First-principles data

Measurements on CoCl2 (R-3m) find an ordered moment of 3 μB (for Co, neutron diffraction). r²SCAN+U predicts that CoCl2 in I-42d has a maximum local magnetic moment of 2.58 μ_B, a saturation magnetic polarisation J_s of 0.00 T and an energy of the lowest non-ferromagnetic order relative to the ferromagnetic state of -22 meV per magnetic atom. r²SCAN predicts that intermetallic VPdPt in Cmcm, orthorhombic has a maximum local magnetic moment of 1.25 μ_B, a saturation magnetic polarisation J_s of 0.00 T, a magnitude of the spin polarization at the Fermi level of 0.0 % and an energy of the lowest non-ferromagnetic order relative to the ferromagnetic state of -63 meV per magnetic atom. r²SCAN+U gives the iron molybdenum oxide FeMo2O7 in P-1, triclinic a maximum local magnetic moment of 3.48 μ_B, a saturation magnetic polarisation J_s of 0.24 T and an energy of the lowest non-ferromagnetic order relative to the ferromagnetic state of 2 meV per magnetic atom. r²SCAN+U predicts that the strontium cobalt rhenium oxide SrCoReO6 in P4/nmm, tetragonal has a maximum local magnetic moment of 2.86 μ_B, a saturation magnetic polarisation J_s of 0.00 T and an energy of the lowest non-ferromagnetic order relative to the ferromagnetic state of -11 meV per magnetic atom. r²SCAN gives Ti3CoB2 in Amm2 a maximum local magnetic moment of 1.52 μ_B, a saturation magnetic polarisation J_s of 0.14 T, a magnitude of the spin polarization at the Fermi level of 25 % and an energy of the lowest non-ferromagnetic order relative to the ferromagnetic state of 0.0 meV per magnetic atom. PBE0 predicts that the potassium fluoride KF2 in I4/mcm, tetragonal has a maximum local magnetic moment of 0.48 μ_B, a saturation magnetic polarisation J_s of 0.23 T and an energy of the lowest non-ferromagnetic order relative to the ferromagnetic state of 0.0 meV per magnetic atom. r²SCAN predicts that intermetallic ZrTi2Fe3 in P63/mmc, hexagonal has a maximum local magnetic moment of 2.36 μ_B, a saturation magnetic polarisation J_s of 0.52 T and a magnitude of the spin polarization at the Fermi level of 7 %. r²SCAN+U predicts that the lanthanum manganese aluminum oxide La2MnAlO6 in C2/m, monoclinic has a maximum local magnetic moment of 3.30 μ_B, a saturation magnetic polarisation J_s of 0.00 T and an energy of the lowest non-ferromagnetic order relative to the ferromagnetic state of -3.8 meV per magnetic atom. r²SCAN+rVV10 predicts that the mercury manganese chloride HgMnCl4 in R-3m, rhombohedral has a maximum local magnetic moment of 4.48 μ_B, a saturation magnetic polarisation J_s of 0.40 T and an energy of the lowest non-ferromagnetic order relative to the ferromagnetic state of 0.0 meV per magnetic atom. GGA-PBE predicts that Gd2CSe in R-3m, rhombohedral has a maximum local magnetic moment of 6.88 μ_B, a saturation magnetic polarisation J_s of 0.00 T, a magnitude of the spin polarization at the Fermi level of 34 % and an energy of the lowest non-ferromagnetic order relative to the ferromagnetic state of -2.1 meV per magnetic atom. r²SCAN+U gives the potassium vanadium oxide KV2O4 in P21/m, monoclinic (remark: the magnetic order is undecided) a maximum local magnetic moment of 1.40 μ_B, a saturation magnetic polarisation J_s of 0.37 T and an energy of the lowest non-ferromagnetic order relative to the ferromagnetic state of 0.0 meV per magnetic atom. r²SCAN predicts that the manganese aluminum oxide MnAlO3 in Pna21, orthorhombic (remark: the magnetic order is undecided) has a maximum local magnetic moment of 3.33 μ_B, a saturation magnetic polarisation J_s of 0.94 T and an energy of the lowest non-ferromagnetic order relative to the ferromagnetic state of 1 meV per magnetic atom. r²SCAN+rVV10 gives the zirconium molybdenum iodide ZrMoI7 in Cm, monoclinic a maximum local magnetic moment of 1.55 μ_B and a saturation magnetic polarisation J_s of 0.07 T. r²SCAN+rVV10 predicts that FeNbSe2 in P3m1 has a maximum local magnetic moment of 1.60 μ_B, a saturation magnetic polarisation J_s of 0.00 T and an energy of the lowest non-ferromagnetic order relative to the ferromagnetic state of -22 meV per magnetic atom. r²SCAN gives perovskite CaCoH3 a maximum local magnetic moment of 1.41 μ_B, a saturation magnetic polarisation J_s of 0.00 T and an energy of the lowest non-ferromagnetic order relative to the ferromagnetic state of -328.9 meV per magnetic atom. r²SCAN gives the manganese nickel arsenide Mn4Ni5As4 in P-43m, cubic a maximum local magnetic moment of 3.72 μ_B, a saturation magnetic polarisation J_s of 1.04 T, a magnitude of the spin polarization at the Fermi level of 40 % and an energy of the lowest non-ferromagnetic order relative to the ferromagnetic state of 77 meV per magnetic atom.